## CaMgAsBr (No. 25)
GGA-PBE results
remark: doubtful: differences from other cells or methods may come from unequal k-meshes, smearings or other settings
static εr: 10.8

## NbVSe5 (No. 8)
WC results
volume: 27.8 Å³/atom

## Mn2S2Se, two-dimensional crystal
GGA-PBE results
average nearest-neighbor distance ⟨dNN⟩: 2.324 Å
vertical distance between the top and bottom atoms: 6.269 Å
unit-cell parameter a: 3.777 Å
avg. NN distance at the Mn site (4 neighbors): 2.326 Å

## TiNbSi2 (No. 123)
GGA-PBEsol results
remark: doubtful: it includes the strain energy of another functional's geometry
formation enthalpy: -0.38 eV/atom

## HfZrS4 (P-4m2)
GGA-PBE results
remark: doubtful
average high-frequency dielectric constant: 12.84

## Sc2GeHfO7 (No. 8), biaxially strained by -1% in the (001) plane
revTPSS results
volume: 13.6 Å³/atom

## CdSn2MgO4 (Imm2)
DFT-LDA results
remark: doubtful
hole effective mass (harmonic mean over directions): 0.907 m_e

## HfTiB2 (No. 31)
PET-OMAD-S (machine-learned potential) results
formation enthalpy: -0.82 eV/atom

## cubic perovskite LaAlO3, +2% biaxial (111) strain at constant perpendicular cell length
HSE06@PBE results
calculated minimum direct band gap: 5.200 eV
observed: unstrained LaAlO3 (perovskite, R-3c): band gap = 5.6 eV

## tetragonal Ta (No. 136)
spline MEAM (force field) results
volume: 18.5 Å³/atom
observed: Ta (P-421m): volume = 18.34 Å³/atom (diffraction)

## SnSeS, sheet, +0.75% biaxial strain in its plane
HSE06@PBE results
calculated electronic band gap: 1.64 eV

## InLiO (No. 123), at a pressure of 2.5 GPa
DFT-LDA results
lowest zone-centre optic mode frequency (negative when imaginary): 77.22 1/cm

## CsSnClI2 (No. 47), uniaxial [010] strain of -1%
LAK results
hole effective mass (harmonic mean over directions): 0.400 m_e

## MoSe2, two-dimensional crystal
HSEsol results
calculated minimum direct band gap: 1.944 eV

## ZrV3N4 (No. 221), with the lattice vectors of Hf3ZrN4
GGA-PBEsol results
bulk modulus K: 83 GPa

## CoBiTe (No. 10), uniaxial [100] strain of +1.2%
DFT-LDA results
N(E) within ~0.2 eV of EF: 0.568 states/eV per atom

## Fe3SO6 (No. 146), at a pressure of 15 GPa
GGA-PBEsol results
magnetization M: 0.41 μB per atom

## ReSSe (No. 186), at a pressure of 1 GPa
PBE+D3(BJ) results
volume change: -1.751 %

## cubic CsPbBr3 (No. 221), at a pressure of 2 GPa
HSE06@PBE results
calculated electronic band gap: 1.82 eV

## MgCoO2 (No. 8)
r²SCAN results
largest on-site spin moment: 2.557 μ_B

## Ba2PbGeF12 (No. 12), uniaxial [010] strain of -4.5%
PET-MAD-S 1.6 (machine-learned potential) results
volume: 14.8 Å³/atom

## Ga4Al2P5Sb (No. 8), biaxially strained by +0.8% in the (010) plane
MACE-MPA-0 (machine-learned potential) results
volume: 22.4 Å³/atom

## AuFeOS (No. 160), biaxially strained by +1.2% in the (0001) plane
rev-vdW-DF2 results
largest on-site spin moment: 1.718 μ_B
strain energy: 2.752 meV atom⁻¹
avg. in-plane stress (+ = tension): 2.523 GPa

## AlP (No. 186), with the lattice vectors of AlAs
DFT-LDA results
calculated electronic band gap: 1.86 eV
observed: unstrained AlP (F-43m): band gap = 2.42 eV (298 K)

## InAlSb2 (No. 8)
PET-MAD-S 1.6 (machine-learned potential) results
volume: 32.1 Å³/atom

## rock-salt GaAs
DFT-LDA results
N(E) within ~0.2 eV of EF: 0.580 states/eV per atom
⟨vF⟩: 9.454 10⁵ m/s

## BAs, two-dimensional crystal
PBEsol0 results
calculated electronic band gap: 1.77 eV

## MnFe2Co3Ni6 (No. 25)
GGA-PBEsol results
calculated electronic band gap: 0.00 eV

## rutile HfO2 (No. 136)
GGA-PBEsol results
C44: 102.7 GPa
Hill-averaged Poisson ratio: 0.299
observed: HfO2 (phase not stated): Poisson's ratio = 0.2

## Ti4IrCu3 (No. 123)
SCAN results
N(E) within ~0.2 eV of EF: 1.121 states/eV per atom

## Hf3Nb3C5 (No. 8)
MACE-MPA-0 (machine-learned potential) results
volume: 12.9 Å³/atom

## Hg4SeTe3 (No. 156)
GGA-PBEsol results
volume: 33.2 Å³/atom